Calculations on zinc-blende beryllium selenide (F-43m, no. 216) with r2SCAN meta-GGA yield a volume per atom of 17.3 A^3/atom.

Calculations on α-titanium (P63/mmc, no. 194) with r2SCAN meta-GGA yield a volume per atom of 17.3 A^3/atom. Experiment gives it a volume of 17.64 Å³/atom (diffraction).